LDA gives GeTa<sub>2</sub>C<sub>2</sub>Sn [P3m1] a lattice parameter a of 3.358 Å, a c of 10.06 Å, a ρ of 9.760 g/cm^3 and a mean NN distance of 2.153 Å. rev-vdW-DF2 predicts that rhombohedral CrCl3 [R-3] has a lattice parameter a of 5.948 Å, a c of 17.10 Å, a ρ of 3.011 g/cm^3 and a mean NN distance of 2.341 Å. Experimentally, it has a = 5.942, c = 17.333 Å (rhombohedral layered, 225 K, hexagonal setting, single crystal diffraction). Experimentally, CrCl3 (hexagonal) has a density of 2.87 g/cm³ (298 K). PBE predicts that Au<sub>5</sub>Sb [R32] has a lattice parameter a of 5.337 Å, a ρ of 15.94 g/cm^3 and a mean NN distance of 2.911 Å. PBE predicts that monoclinic BaBiO<sub>3</sub> [C2/m] ((100) biaxial strain, ε = +3%) has a lattice parameter a of 10.75 Å, a unit-cell parameter b of 6.400 Å, a c of 6.451 Å, a ρ of 7.365 g/cm^3, a mean NN distance of 2.308 Å and a distance from oxygen to the closest atom in its first coordination shell of 2.142 Å. In the lab, BaBiO3 (perovskite, C2/m) shows a = 4.354 Å (pseudo-cubic cell parameter of monoclinic crystal, powder x-ray diffraction, on the paper's own axes). In the lab, unstrained BaBiO3 (orthorhombic) shows a density of 7.88 g/cm³. PBE gives PtPdNi2Si4 [Pm] (-1.2% biaxial strain in the (010) plane) a lattice parameter a of 5.339 Å, a unit-cell parameter b of 3.507 Å, a c of 5.836 Å, a ρ of 8.075 g/cm^3, a mean NN distance of 2.344 Å and a distance from silicon to the closest atom in its first coordination shell of 2.282 Å. PBEsol predicts that CoAgAl<sub>2</sub> [P4/mmm] (ferromagnetic order) has a lattice parameter a of 2.850 Å, a c of 6.702 Å, a ρ of 6.733 g/cm^3 and a mean NN distance of 2.540 Å. PBEsol predicts that TaNb2VO10 [Amm2] (+1% biaxial strain in the (100) plane) has a lattice parameter a of 7.005 Å, a unit-cell parameter b of 7.098 Å, a c of 9.348 Å, a ρ of 4.128 g/cm^3, a mean NN distance of 1.816 Å and a distance from oxygen to the closest atom in its first coordination shell of 1.719 Å. PBE predicts that CaGaGeH [P3m1] has a lattice parameter a of 4.155 Å, a c of 4.792 Å, a ρ of 4.251 g/cm^3, a distance from calcium to the closest atom in its first coordination shell of 2.422 Å and a first-shell Ca bond distance (max.) of 2.422 Å. In experiments on CaGaGeH (P3m1), a = 4.151, c = 4.8 Å (diffraction). PBEsol predicts that WMoN<sub>2</sub> [Pmm2] (-2.4% [001] uniaxial strain) has a lattice parameter a of 2.859 Å, a unit-cell parameter b of 2.873 Å, a c of 4.820 Å, a ρ of 12.91 g/cm^3, a mean NN distance of 2.156 Å and a distance from tungsten to the closest atom in its first coordination shell of 2.136 Å. PBE predicts that Ag<sub>2</sub>In [P6<sub>3</sub>/mmc] (external pressure of 6 GPa) has a lattice parameter a of 4.725 Å, a c of 5.712 Å, a ρ of 9.941 g/cm^3, a mean NN distance of 2.771 Å and an average distance from the Ag site to the atoms in its nearest-neighbour shell of 3.001 Å. PBEsol predicts that ZrTiO4 [I-4m2] has a lattice parameter a of 3.886 Å, a c of 10.13 Å, a ρ of 4.409 g/cm^3 and a mean NN distance of 1.978 Å. Measurements on ZrTiO4 (orthorhombic, Pbcn) find a density of 5.15 g/cm³ (theoretical density from unit cell). LDA predicts that CuNbO<sub>3</sub> [R-3c] (-3.6% [1-100] uniaxial strain) has a lattice parameter a of 5.000 Å, a c of 14.28 Å, a ρ of 6.413 g/cm^3, a mean NN distance of 1.927 Å, a distance from oxygen to the closest atom in its first coordination shell of 1.904 Å and a first-shell O bond distance (max.) of 1.996 Å. PBE predicts that MnP-type NiSi [Pnma] (+2% biaxial strain in the (001) plane) has a lattice parameter a of 5.301 Å, a unit-cell parameter b of 3.405 Å, a c of 5.538 Å, a ρ of 5.766 g/cm^3, a mean NN distance of 2.303 Å and a distance from nickel to the closest atom in its first coordination shell of 2.303 Å. When NiSi (Pnma) is measured, a = 5.186, b = 3.331, c = 5.625 Å (powder X-ray diffraction, on the paper's own axes). When unstrained NiSi (orthorhombic, Pnma) is measured, the density is 5.92 g/cm³ (theoretical density). PBE+D3(BJ) gives WCrS<sub>2</sub>Se<sub>2</sub> [P3m1] ((0001) biaxial strain, ε = -2%) a lattice parameter a of 3.097 Å, a c of 12.40 Å, a ρ of 7.381 g/cm^3, a mean NN distance of 2.380 Å, a distance from chromium to the closest atom in its first coordination shell of 2.288 Å and a first-shell Cr bond distance (max.) of 2.408 Å. PBE predicts that Lu<sub>6</sub>AuHg [Pm-3] has a lattice parameter a of 5.888 Å, a ρ of 11.77 g/cm^3 and a mean NN distance of 3.021 Å. PBEsol predicts that Mn<sub>2</sub>SeTe [Cm] ((010) biaxial strain, ε = +1%) has a lattice parameter a of 7.219 Å, a unit-cell parameter b of 4.177 Å, a c of 7.130 Å, a ρ of 5.114 g/cm^3, a mean NN distance of 2.508 Å and a distance from tellurium to the closest atom in its first coordination shell of 2.646 Å. PBEsol predicts that HfZrCN [P4/mmm] (at 4.5 GPa) has a lattice parameter a of 3.226 Å, a c of 4.553 Å, a ρ of 10.36 g/cm^3, a mean NN distance of 2.276 Å, a distance from hafnium to the closest atom in its first coordination shell of 2.276 Å and a first-shell Hf bond distance (max.) of 2.281 Å. PBE gives GaAl [R-3m] ((10-10) biaxial strain, ε = +1.5%) (remark: doubtful) a lattice parameter a of 2.926 Å, a c of 14.01 Å and a relative change in the (10-10) interplanar spacing of -2.665 %. rev-vdW-DF2 gives Tl<sub>2</sub>SnTe<sub>3</sub> [C2/m] ((001) biaxial strain, ε = -1.2%) a lattice parameter a of 24.07 Å, a unit-cell parameter b of 4.311 Å, a c of 8.109 Å, a ρ of 7.199 g/cm^3, a mean NN distance of 2.993 Å and a distance from tellurium to the closest atom in its first coordination shell of 2.759 Å. In experiments on unstrained Tl2SnTe3 (orthorhombic, Pnma), the density is 7.53 g/cm³ (directly measured). PBE+U gives CaBi<sub>2</sub>V<sub>2</sub>O<sub>9</sub> [Aea2] a lattice parameter a of 5.459 Å, a unit-cell parameter b of 23.76 Å and a c of 5.576 Å. PBE predicts that hcp Ir ((11-20) biaxial strain, ε = +1.5%) has a lattice parameter a of 2.772 Å, a c of 4.512 Å, a ρ of 21.52 g/cm^3, a mean NN distance of 2.721 Å, a distance from iridium to the closest atom in its first coordination shell of 2.721 Å and a first-shell Ir bond distance (max.) of 2.772 Å. Measurements on unstrained Ir (fcc, Fm-3m) find a density of 22.5 g/cm³ (293 K). PBE predicts that Fe<sub>6</sub>BC [Pmc2<sub>1</sub>] has a lattice parameter a of 6.633 Å, a unit-cell parameter b of 4.437 Å and a c of 5.214 Å. PBE+D3(BJ) predicts that CdSbSnI [Pmmn] (external pressure of 0.5 GPa) has a lattice parameter a of 4.200 Å, a unit-cell parameter b of 4.275 Å, a c of 13.17 Å, a ρ of 6.739 g/cm^3, a mean NN distance of 3.057 Å and a distance from tin to the closest atom in its first coordination shell of 3.089 Å. r2SCAN gives a sheet of TlI a lattice parameter a of 4.963 Å, a mean NN distance of 3.292 Å and a thickness d from the bottommost to the topmost atom of 3.475 Å.